Simulation summary

monoclinic MgCdZnO3 in P21/m, no. 11 | hybrid DFT (HSE06) | calculated band gap 2.6 eV
tetragonal WNi6In in P4/mmm, no. 123 | PET-OMat-S (machine-learned potential) | wavenumber of the lowest-lying optical phonon at the Brillouin zone centre (negative if imaginary) 106.4 cm-1
tetragonal MgZn3S4 in P-4m2, no. 115 | WC | formation energy from the elements -1.0 eV/atom
Sc2GaP in Cmcm | DFT (r2SCAN) | formation energy from the elements -1.2 eV/atom
BeZn2STeSe in C2 | r2SCAN+D3(BJ) | CBM effective mass 0.21 m₀
chalcopyrite CuBS2, uniaxial [001] strain of +3% | DFT (PBEsol) (remark: without LO-TO splitting) | ω_max(Γ) 642 cm-1
SrCu2Sn2 in C2/m, -1% uniaxial strain along [001] | hybrid DFT (HSE06) | calculated band gap 0.0 eV
AlB2-type YB2 | DFT (LDA) | average DOS within approximately ±0.4 eV of the Fermi level 0.352 states/eV per atom
In2AlNSb2 in I-4m2 | r2SCAN+SOC | formation energy from the elements 0.1 eV/atom
rhombohedral Hf2WSn3 in R-3m, no. 166 | DFT (r2SCAN) | cell volume per atom 21 Å³ per atom
tetragonal Pt2Al3 in I4/mmm, no. 139 | DFT (r2SCAN) | average DOS within approximately ±0.2 eV of the Fermi level 0.226 states/eV per atom
tetragonal BeCdO2 in I-42d, no. 122, uniaxial [100] strain of -2% | PBEsol on HSE06 bands + spin-orbit coupling | electron mobility averaged over all directions at room temperature 120.4 cm²/Vs | electron mobility μe in the loading direction at room temperature 131.4 cm²/Vs | average electron mobility perpendicular to the stress at room temperature 114.8 cm²/Vs
cubic TiNbVW in F-43m, no. 216, (001) biaxial strain, ε = -0.75% | PET-OMAD-S (machine-learned potential) | wavenumber of the lowest-lying optical phonon at the Brillouin zone centre (negative if imaginary) 147.4 cm-1
monoclinic ScInAl2N4 in P2/m, no. 10 | DFT (PBEsol) | polycrystalline transverse sound velocity 5.130 km/s | ΘD (elastic) 783.7 K
orthorhombic Rb2Cu2TeSe in Amm2, no. 38 | DFT (r2SCAN) (remark: without LO-TO splitting) | ω_max(Γ) 315 cm-1
SrMg2N2 in P-3m1, +2% biaxial strain in the (0001) plane | DFT (r2SCAN) | strain component in the direction normal to (0001) -1.035 %
trigonal LaYGa2Ge2 in P-3m1, no. 164 | BLYP (remark: doubtful: it includes the strain energy of another functional's geometry) | formation energy from the elements -0.5 eV/atom
rhombohedral CoNi2Pd in R-3m, no. 166 | DFT (PBEsol) | wavenumber of the lowest-lying optical phonon at the Brillouin zone centre (negative if imaginary) 82.75 cm-1
Pt3Al in I4/mcm | DFT (r2SCAN) | lattice constant a 5.472 angstrom | lattice constant c 7.883 angstrom | calculated density 17.23 g/cm3 | average nearest-neighbour interatomic distance 2.599 angstrom | average distance from Al to its 12 nearest neighbors 2.759 angstrom; vs lab value: Pt3Al (phase not stated): density 17.453 g/cm³ (X-ray)
cubic WRu2Cu in Fm-3m, no. 225 | DFT (LDA) | average DOS within approximately ±0.2 eV of the Fermi level 1.034 states/eV per atom | avg. Fermi velocity vF 3.279 10⁵ m/s
monoclinic BaSrAg2SbAs in C2/m, no. 12 | hybrid DFT (HSE06) | formation energy from the elements -0.9 eV/atom
tetragonal PtNi3Ge2 in P4mm, no. 99 | DFT (r2SCAN) | average DOS within approximately ±0.4 eV of the Fermi level 0.269 states/eV per atom
tetragonal MgAg2GeSe4 in I-4, no. 82 | DFT (PBEsol) | direction-averaged hole mass mh (harmonic mean) 0.183 m₀
tetragonal ZrTi2Ag in P4/mmm, no. 123 | DFT (r2SCAN) | ab-plane ρ × λ 14.84 10⁻¹⁶ Ω m² | ρλ along the c-axis 20.29 10⁻¹⁶ Ω m²
rhombohedral K3Ag3Sb2 in R-3m, no. 166 | M08-SO | calculated band gap 3.2 eV
rhombohedral BiAlF6 in R-3, no. 148, at p = 12 GPa | hybrid DFT (HSE06) | lattice constant a 4.807 angstrom | lattice constant c 13.73 angstrom | calculated density 6.346 g/cm3 | average nearest-neighbour interatomic distance 1.833 angstrom | shortest bond length from Bi to its first coordination sphere 2.245 angstrom | longest center-to-vertex distance in the Bi coordination polyhedron 2.245 angstrom
monoclinic In6Bi2SbTe2Se in Cm, no. 8 | DFT (LDA) (remark: doubtful: it includes the strain energy of another functional's geometry) | formation energy from the elements -0.2 eV/atom
CdScAsSe in R3m, on the lattice of CdYAsSe | PBEsol0 | calculated minimum direct energy gap 3.039 eV
chalcopyrite AgInTe2, uniaxial [110] strain of +2.25% | DFT (r2SCAN) | cell volume per atom 34 Å³ per atom; vs lab value: unstrained AgInTe2 (I-42d): volume 33.02 Å³/atom (diffraction)
NaSrAlH6 in F-43m, +4.5% shear strain between [001] and [110] | OFR2 | strain energy 2.381 meV atom⁻¹ | tangential stress 1.244 GPa
tetragonal Ta5Ru3 in P4/mmm, no. 123 | MACE-MPA-0 (machine-learned potential) (remark: doubtful: the cell is unstable against strain in DFT) | C44 85.23 GPa | Poisson's ratio (Voigt–Reuss–Hill average) 0.386 | longitudinal wave speed cL in a polycrystal 4.751 km/s | polycrystalline transverse sound velocity 2.045 km/s | ΘD (elastic) 270.6 K
tetragonal K3Mg2F7 in I4/mmm, no. 139 | r2SCAN+D3(BJ)-ATM (remark: without LO-TO splitting) | ω_max(Γ) 496 cm-1